formula, space group, observed, method, remark, elastic-constant Debye temperature T_D [K]
ordered In2Si0.5Ge1.5O7, R-3m, -, GGA-PBEsol, -, 560.2
BeGa2Te3Se, P1, -, PET-OMAD-S (machine-learned potential), -, 237.3
ordered Zr0.5Ti0.5Si, Amm2, -, SevenNet-l3i5 (machine-learned potential), -, 498.5
In5NP3As, Imm2, -, PET-OMAD-S (machine-learned potential), -, 281.0
CuInSe2, P3m1, "CuInSe2 (chalcopyrite, I-42d): Debye temperature = 222 K (calorimetric, 0 K value, low-temperature specific heat)", GGA-PBEsol, -, 207.7
MgNa2SnS4, I-4, -, GGA-PBEsol, doubtful: it relaxed to a cell whose proportions differ from the given one's by over 8%, 194.3
LuFCl2, C2/c, -, GGA-PBEsol, -, 261.8
Cu2HgPbSSe3, Cm, -, GGA-PBEsol, -, 186.1
ordered C2Si0.5Ge2.5, Cm, -, PET-OMat-S (machine-learned potential), -, 485.7
RbLuTe2, P6_3/mmc, -, GGA-PBEsol, -, 175.0
TiSiC2, P-4m2, -, DFT-LDA, -, 596.1
CsI, Fm-3m, "CsI (Pm-3m): Debye temperature = 126 K (from the elastic constants, on a single crystal)", PET-OMAD-S (machine-learned potential), -, 86.06
ordered AlAs0.875Sb0.125, P-4m2, -, GGA-PBEsol, -, 365.3
Hf2TaAl, P4/mmm, -, GGA-PBEsol, -, 264.2
Pd4Au, C2/m, -, GGA-PBEsol, doubtful: it relaxed to a cell whose proportions differ from the given one's by over 8%, 258.0
GaAl2BSb4, Pmm2, -, GGA-PBEsol, -, 290.8
Ba2Au, P-3m1, -, HSE, -, 93.61
Ti2ZnGa, I4/mmm, -, GGA-PBEsol, -, 410.5
CaLa2Ga, P4mm, -, GGA-PBEsol, -, 193.8
Gd6Ga2CO, Fm-3m, -, MACE-MPA-0 (machine-learned potential), -, 269.0
Rb2LiBi, Cmcm, -, GGA-PBEsol, -, 124.5
CaSnSe2, R-3m, -, GGA-PBEsol, -, 272.9
ordered In0.75Al0.25As0.25Sb0.75, P3m1, -, GGA-PBEsol, -, 216.9
CuAl2AsTe2, I-4m2, -, GGA-PBEsol, -, 275.3
ordered In0.5Al0.25Ga0.25Sb0.25As0.75, Cm, -, DFT-LDA, -, 274.8
Cu2HgPbS2Te2, Fmm2, -, GGA-PBEsol, -, 163.9
SiO2, P1, "SiO2 (amorphous): Debye temperature = 491 K (298 K, from elastic constants, from room-temperature elastic data)", GGA-PBEsol, -, 416.6
Sr2Pd3, Immm, -, r²SCAN, -, 221.1
TiZrMoIr, F-43m, -, GGA-PBEsol, -, 369.5
ordered Cs0.25Rb0.5Li0.25F, Imm2, -, GGA-PBEsol, -, 201.0
HfTiMnNi, P4mm, -, HSE, -, 385.1
MgYPdGa, F-43m, -, GGA-PBEsol, -, 265.2